[PBEsol+D3] PbSb2O6-type SrSb2O6 [P-31m], neutral Sb vacancy, 27-atom cell: net spin magnetisation per cell = 5 μB, largest local magnetic moment (spin contribution) = 0.695 μB
[DFT-PBEsol] MnP-type PtSi, (001) surface, 11.9 Å thick film: N(E) within ~0.2 eV of EF = 0.279 states/eV per atom
[DFT-r2SCAN] NbTa₂P₃ [P-62m, no. 189], (10-10) surface, 19.7 Å thick film: calculated Eg = 0.00 eV
[DFT-r2SCAN] SnHfS₄ [Imma, no. 74]: length of lattice vector a = 7.348 Å, b-axis lattice constant = 7.302 Å, unit-cell parameter c = 10.50 Å, volumetric mass density = 5.016 g/cc, average nearest-neighbor distance = 2.550 Å, mean nearest-neighbour (NN) distance of hafnium for a coordination number of 6 = 2.556 Å
[DFT-r2SCAN] cristobalite-type GeO₂ [P4₁2₁2, no. 92], (100) surface, 9.9 Å thick film (remark: doubtful: it includes the strain energy of another functional's geometry): surface energy per unit area = 0.54 J m⁻²
[DFT-PBEsol] Ta [Im-3m], (111) surface, 7.6 Å film: N(E) within ~0.2 eV of EF = 1.175 states/eV per atom
[DFT-r2SCAN] ordered Ga₀.₈Al₀.₂P₀.₄As₀.₆ [Cm, no. 8]: electron band mass = 0.32 m₀
[DFT-PBE] CaAl2Si2, (11-20) film, about 8 Å thick, with Y for the outermost Ca: average nearest-neighbor distance = 2.595 Å, vertical distance between the top and bottom atoms = 6.623 Å, separation between a replacement atom and the closest atom in the rest of the thin film = 2.826 Å
[rev-vdW-DF2] FeB-type HfSi, (100) surface, 6.8 Å thick film: work function = 3.23 eV
[DFT (LDA)] VAlSe₄ [P2/m, no. 10], two-dimensional crystal, layer count 1 (remark: doubtful): N(E) within ~0.2 eV of EF = 0.421 states/eV per atom
[DFT-PBE] InCuSSe [P3m1, no. 156]: length of lattice vector a = 4.057 Å, unit-cell parameter c = 6.632 Å
[DFT-r2SCAN] A-type Lu₂O₃ [P-3m1, no. 164], (10-11) surface, 10.9 Å thick film (remark: doubtful: it includes the strain energy of another functional's geometry): surface energy per unit area = 2.25 J m⁻²
[DFT-r2SCAN] ordered Ge₁.₅Si₁.₅N₄ [Pm, no. 6] (remark: doubtful: it includes the strain energy of another functional's geometry): E_form = -0.71 eV atom⁻¹
[DFT-r2SCAN] CdZn2Te3 [P63mc], In substituting for Zn (site 1 of 2), 1 in 12 (remark: doubtful): substitution energy E_sub = 1.04 eV
[DFT-r2SCAN] β-Si₃N₄: volume per atom = 10.4 Å³ per atom [observed: volume = 10.40 Å³/atom (295 K, diffraction)]
[PBE+D3(BJ)] ordered Ge₀.₅Sn₀.₅O₂ [C2, no. 5]: E_form = -1.44 eV atom⁻¹
[DFT-PBE] zinc-blende Si₀.₅Ge₀.₅: polycrystalline shear modulus in the Voigt-Reuss-Hill approximation = 56.89 GPa, VRH-averaged elastic modulus E = 135.9 GPa, mixing energy relative to Si and Ge in the Fd-3m structure = 27.65 meV/atom, ν (Hill average) = 0.194, speed of sound (longitudinal, polycrystalline) = 6.289 km/s, transverse elastic wave velocity in the polycrystal = 3.874 km/s
[DFT-PBE] Cr₃AlCd₂S₈ [R-3m, no. 166]: speed of sound (longitudinal, polycrystalline) = 5.594 km/s, transverse elastic wave velocity in the polycrystal = 2.875 km/s, Debye temperature ΘD from the average sound velocity = 355.3 K
[DFT-PBE] FeZnTe₂ [P-3m1, no. 164], (11-20) surface, 6.3 Å thick film (remark: doubtful): work function = 4.48 eV
[DFT-PBE] Hg2SSe [P63mc], (10-10) surface, 3.8 Å film: ionization potential = 5.42 eV
[PBE0] RbFeTe2 [C2/c]: calculated largest energy gap near the Fermi level = 2.222 eV, calculated energy of the lowest unoccupied state relative to the highest occupied state = 2.222 eV, largest local magnetic moment (spin contribution) = 3.542 μB
[DFT-PBE] ε-Ti2N [P42/mnm], (100) surface, 5.0 Å film: surface energy per unit area = 2.63 J m⁻²
[MACE-MPA-0 (machine-learned potential)] BeO [P4₂/mnm, no. 136], Be-site B, substituted fraction x = 1/16: substitution energy E_sub = 2.20 eV
[DFT-PBEsol] Fe2P-type Pt2Ge [P-62m], (10-10) surface, 11.7 Å film: average nearest-neighbor distance = 2.476 Å, slab thickness d between the centres of the outermost atoms = 10.04 Å, minimum interatomic distance = 2.366 Å